When a (110) slab of cubic aluminium nitride [F-43m] (film 9.3 angstroms in thickness) is calculated with BLYP, the computed smallest valence-to-conduction band gap at the same k-point is 3.131 eV. Experimentally, AlN (F-43m) has a smallest direct gap of 5.93 eV (film, spectroscopic ellipsometry). We ran HSE06 on Pb2SnSeTe2 [Imm2] and found that its computed smallest valence-to-conduction band gap at the same k-point is 0.559 eV. We ran HSE06@PBE on a (110) slab of chalcopyrite magnesium silicon nitride [I-42d] (film 6.5 angstroms in thickness) and found that its computed smallest valence-to-conduction band gap at the same k-point is 3.982 eV. Experimentally, MgSiN2 (Pna21) has a smallest direct gap of 6.35 eV (film, optical transmittance). We ran PBE0@PBE on a (11-20) slab of MgCdZnTe3 [P3m1] (film 4.5 angstroms in thickness) and found that its computed smallest valence-to-conduction band gap at the same k-point is 3.763 eV. We ran HSE06 on a thin film exposing the (110) face of silicon(IV) sulfide (t ≈ 14 Å, outermost S atoms replaced with Se) and found that its computed smallest valence-to-conduction band gap at the same k-point is 3.155 eV. We ran HSE06 on diantimony trisulfide [Pnma] and found that its computed smallest valence-to-conduction band gap at the same k-point is 1.725 eV. Measurements on it find a smallest direct gap of 1.72 eV (single crystal, optical absorption). When a (010) slab of LiCaN [Pnma] (film 7.3 angstroms in thickness) is calculated with HSE06@PBE, the computed smallest valence-to-conduction band gap at the same k-point is 1.841 eV. When a (11-20) slab of MgCd2Te3 [P3m1] (film 4.7 angstroms in thickness) is calculated with HSE06@PBE, the computed smallest valence-to-conduction band gap at the same k-point is 2.884 eV. When a (10-10) slab of wurtzite gallium(III) antimonide [P63mc] (film 14.9 angstroms in thickness) is calculated with PBE+D3(BJ), the computed smallest valence-to-conduction band gap at the same k-point is 0.692 eV. As measured, GaSb (P63mc) has a band gap of 0.84 eV (nanostructure, monochromated valence EELS onset). We ran r2SCAN on a (010) slab of In5P2AsSb2 [Cm] (film 6.5 angstroms in thickness) and found that its computed smallest valence-to-conduction band gap at the same k-point is 0.840 eV. When the (11-20) surface of In3Al2As5 [R3m] (8.4 Å film) is calculated with HSE03, the computed smallest valence-to-conduction band gap at the same k-point is 1.691 eV. We ran HSE06+D4 on gamma-gallium monoselenide and found that its computed smallest valence-to-conduction band gap at the same k-point is 1.542 eV. In the lab, it shows a band gap of 2.0 eV. When a free-standing 2D crystal of rhombohedral tungsten(IV) sulfide (1 layer thick) is calculated with PBEsol, the computed smallest valence-to-conduction band gap at the same k-point is 1.915 eV. As measured, bulk WS2 (3R, R3m) has a smallest direct gap of 2.06 eV (77 K, A exciton transition energy, exciton binding not added). When ScAgP2S6 [P-31c] is calculated with HSE06, the computed smallest valence-to-conduction band gap at the same k-point is 3.003 eV. When the (010) surface of In3GaP4 [Cm] (8.1 Å film) is calculated with HSE06@PBE, the computed smallest valence-to-conduction band gap at the same k-point is 2.248 eV. As measured, In0.75Ga0.25P (P63mc) has a band gap of 1.6 eV (nanostructure, 10 K, photoluminescence assigned to band-to-band emission). We ran PBE on a (100) slab of t-hafnium(IV) oxide (film 9.0 angstroms in thickness) and found that its computed smallest valence-to-conduction band gap at the same k-point is 3.257 eV. Experiment gives bulk HfO2 (monoclinic, P21/c) a smallest direct gap of 5.61 eV (powder, 300 K, diffuse reflectance).